DFT results

A sheet of H₂CrO₂ (Cmc2₁) (number of layers: 1) was studied in rVV10 (remark: not the ground state), where its largest on-site spin moment equals 2.930 μ_B.
Within PBE, a neutral Mo vacancy defect (Vac(Mo)) in hexagonal molybdenum(IV) telluride (24-atom simulation cell, Te-rich chemical potentials) (remark: doubtful: it includes the strain energy of another functional's geometry) is found to have a defect formation energy of 2.20 eV.
Bi substituting for Te (site 3 of 8) in ZrMo3Te8 (Pm) (1 in 16) was studied in r²SCAN+D3(BJ), where its electronic density of states near the Fermi level (within about 0.4 eV) equals 0.470 states/eV per atom.
Within r²SCAN, Al₄GeSiS₁₀ (Pmn2₁) is found to have a calculated width of the largest electronic gap close to EF of 2.399 eV and a calculated E_LUMO − E_HOMO of 2.399 eV.
Ti substituting for Hf in HfTe2 (P-3m1) (1 in 9) was studied in PET-OMAD-S (machine-learned potential) (remark: doubtful: it includes the strain energy of another functional's geometry), where its substitution energy equals 0.45 eV.
The (001) surface plane of titanium(IV) oxide(B) (6.3 Å thick film) was studied in PBE, where its IP equals 6.88 eV. In the lab, TiO2 (P42/mnm) shows an ionisation energy of 7.36 eV (single crystal, (001) face, photoelectron spectroscopy).
Within PBE, the (100) surface of D022 TiAl3 (I4/mmm) (7.6 Å film) is found to have a work function Φ of 4.35 eV.
Ga₃PAsSb (P3m1) was studied in PBE (remark: doubtful: it includes the strain energy of another functional's geometry), where its formation enthalpy equals -0.24 eV atom⁻¹.
Within PBEsol, the (11-20) surface of CuZnO2 (P3m1) (8.0 Å film) is found to have a calculated VBM–CBM gap of 0.00 eV.
A P substitutional on Se (P(Se)) (next to 3 W) in NbWSe₄ (P-6m2) (25% P doping) was studied in rVV10 (remark: doubtful), where its electronic density of states near the Fermi level (within about 0.4 eV) equals 0.667 states/eV per atom.
The (0001) surface of beta-Si3N4 (P63/m) (4.4 Å film) was studied in PBE, where its calculated VBM–CBM gap equals 1.21 eV. In experiments on bulk Si3N4 (Fd-3m), the band gap is 5.05 eV.
A sheet of MnBiSbTe4 (R3m) (2 layers) was studied in PET-OMat-S+D3(BJ) (machine-learned potential), where its cleaving energy equals 0.41 J m⁻².
A Co substitutional on Pd (Co(Pd)) in ZrTi₂PdSi₄ (Pm) (on 1 of 4 sublattice sites) was studied in PBE, where its length of lattice vector a equals 5.115 Å, its cell parameter along the b axis equals 3.739 Å, its cell parameter along the c axis equals 6.487 Å, its mean dopant–neighbour distance over the 7 closest atoms equals 2.468 Å and its relative change in volume per atom equals -1.701 %.
Within MACE-MPA-0 (machine-learned potential), a wurtzite gallium monoarsenide(11-20) slab (P6₃mc) (4.0 Å thick film) is found to have a specific surface energy of 0.51 J m⁻². In the lab, GaAs (F-43m) shows a surface energy of 0.73 J/m² (single crystal, (110) face, indentation bend fracture).
Neutral interstitial Nb (Nbᵢ) in Nb₃S₄ (P6₃/m) (28-atom supercell) was studied in PBE, where its electronic density of states near the Fermi level (within about 0.4 eV) equals 0.432 states/eV per atom.
A neutral Fe-on-Al antisite in Fe2AlB2 (Cmmm) (25-atom cell, from the pure elements) was studied in SevenNet-0 (machine-learned potential), where its defect formation energy equals 0.33 eV.